{"compound": "SnSSe", "space_group": "P63mc", "system": "on the lattice of ReSSe", "method": "PBE+D3(BJ)", "mean nearest-neighbor separation [angstrom]": 2.670, "Sn-site bond length averaged over the 6 nearest neighbours [angstrom]": 2.822}
{"compound": "hexagonal GaVS2Se2", "space_group": "P-6m2", "method": "GGA-PBE", "electronic density of states near the Fermi level (within about 0.2 eV) [states/eV per atom]": 0.688, "spin polarization around the Fermi energy [%]": -34.67, "largest atomic spin magnetic moment [Bohr magnetons]": 0.906}
{"compound": "orthorhombic HfSnSe4", "space_group": "Imma", "method": "GGA-PBEsol", "formation enthalpy [eV per atom]": -0.8}
{"compound": "cubic Li3InF6", "space_group": "Fm-3m", "method": "GLLB-SC", "me* [m0]": 0.85}
{"compound": "MgZnO2", "space_group": "Pmn21", "system": "-0.5% biaxial strain in the (001) plane", "method": "revTPSS", "calculated smallest valence-to-conduction band gap at the same k-point [eV]": 1.736, "experimental value": "MgZnO2 (alloy, P63mc): band gap = 4.5 eV (film)"}
{"compound": "tetragonal YAlO3", "space_group": "I4/mcm", "method": "r²SCAN", "calculated E_gap [eV]": 4.2}
{"compound": "orthorhombic PtGe", "system": "under biaxial strain of +1.6% in the (001) plane, other dimensions fixed", "method": "GGA-PBEsol", "calculated E_gap [eV]": 0.0, "experimental value": "unstrained PtGe (B31, Pnma): band gap = 0 eV (a metal, no gap)"}
{"compound": "BaSnP2O8", "space_group": "C2/m", "system": "+1.6% uniaxial strain along [001]", "method": "GGA-PBE", "strain energy [meV per atom]": 1.232, "axial stress under uniaxial loading (tensile positive) [GPa]": 1.633}